DFT results

| Formula | Space group | Case | measured | Functional | Remark | Result |
|---|---|---|---|---|---|---|
| Sr2AgAuCu2Si4 | C222 | - | - | SevenNet-l3i5 (machine-learned potential) | - | ΔEf -0.36 eV per atom |
| orthorhombic PdMnFe2 | Cmmm | - | - | MS0 | not the ground state | electronic density of states near the Fermi level (within about 0.2 eV) 0.779 states/eV per atom; ⟨vF⟩ 3.320 10⁵ m/s; near-EF spin polarization -61.79 %; maximum local spin moment 3.735 μ_B |
| trigonal CaCsSbCl6 | P312 | - | - | DD-RSH-CAM | - | calculated band gap 6.09 eV |
| triclinic Ga4Te3Se3 | P1 | - | - | OFR2 | - | cell volume per atom 27.9 Å³/atom |
| trigonal Al2TiNi | P3m1 | - | - | SevenNet-l3i5 (machine-learned potential) | - | bulk modulus K 114 GPa |
| monoclinic GaMoOCl4 | C2 | - | - | hybrid DFT (HSE06) | - | calculated band gap 1.37 eV |
| RbRhS2 | R-3m | - | - | SevenNet-0 (machine-learned potential) | - | Hill-averaged shear modulus GH 26.40 GPa; Hill Young's modulus EH 68.19 GPa; C11 99.62 GPa; C12 45.13 GPa; C13 29.25 GPa; C33 87.80 GPa |
| hcp ruthenium | - | +3% uniaxial strain parallel to [11-20] | unstrained Ru (P63/mmc): volume = 13.55 Å³/atom (diffraction) | DFT-PBEsol | - | cell volume per atom 13.5 Å³/atom |